First-principles data

| Compound | Symmetry | System | Theory | Remark | Result | experiment |
|---|---|---|---|---|---|---|
| fluorite-type BaCl2 | - | - | RPBE | - | theoretical smallest direct gap 5.891 eV | - |
| Fe3Co3Ga2C | P4mm | at 6 GPa | DFT (PBEsol) | - | magnetic moment 0.80 μB/atom | - |
| GaIn6P7 | R3m | - | DFT (PBEsol) | - | lattice constant a 4.114 Å; lattice constant c 70.59 Å; density 4.696 g/cm³; mean distance to the nearest neighbour 2.502 Å; shortest distance from In to its first shell of neighbours 2.529 Å; longest distance from In to its first shell of neighbours 2.552 Å | - |
| Mn2FeCo | P4/mmm | - | DFT (PBE) | - | density 8.157 g/cm³; mean distance to the nearest neighbour 2.453 Å; lattice constant a 2.837 Å; lattice constant c 11.37 Å; mean distance from the Co site to its 8 nearest neighbours 2.467 Å | - |
| h-BN | - | at 4.5 gigapascals | GW (G₀W₀@PBE) | - | theoretical band gap 4.60 eV | BN (hexagonal, P63/mmc) at ambient pressure: band gap = 6.4 eV (approximate) |
| ordered InSe0.75S0.25 | P3m1 | - | PET-OMat-S+D3(BJ) (machine-learned potential) | - | elastic constant C44 4.02 GPa | - |
| SnGeSb4Se4Te4 | - | sheet | HSE06@PBE | doubtful: the step to a band edge, which was taken from another method's bands, may not hold here | theoretical band gap 0.28 eV | - |
| LaAgOS | I-4m2 | - | DFT (r2SCAN) | - | theoretical band gap 0.76 eV | - |
| ordered In0.5Ga0.5P0.5As0.5 | Cm | biaxial ε_∥ = -3%, (001) plane | DFT (PBE) | - | lattice constant a 13.31 Å; lattice constant b 4.003 Å; lattice constant c 7.309 Å; density 5.007 g/cm³; mean distance to the nearest neighbour 2.439 Å; shortest distance from In to its first shell of neighbours 2.534 Å | - |
| Sr3HfMn2O9 | P4mm | - | hybrid DFT (HSE06) | - | largest spin moment on one atom 2.950 μB | - |
| CuInTe2 | C2/m | +1% biaxial strain in the (100) plane | MACE-MPA-0 (machine-learned potential) | - | volume 25.7 Å³/atom | unstrained CuInTe2 (I-42d): volume = 29.33 Å³/atom (diffraction) |
| ScGaAl2Sb4 | P4/mmm | - | revPBE | - | density of states within about 0.2 eV of the Fermi level 0.493 states/eV per atom | - |
| La2CrVO6 | P4/mmm | - | DFT (PBE) | doubtful | density of states within about 0.2 eV of the Fermi level 0.442 states/eV per atom; spin polarisation near the Fermi level 19.20 %; largest spin moment on one atom 2.159 μB | - |
| WPtTe4 | P-6m2 | at 4 gigapascals | rev-vdW-DF2 | - | theoretical band gap 0.00 eV | - |
| Mg10AlBi | C2 | - | SevenNet-0 (machine-learned potential) | - | formation energy -0.01 eV/atom | - |
| GaSb | - | at the lattice parameters of AlSb | WC+SOC | - | theoretical band gap 0.00 eV | unstrained GaSb (ZnS type, F-43m): band gap = 0.7 eV (298 K) |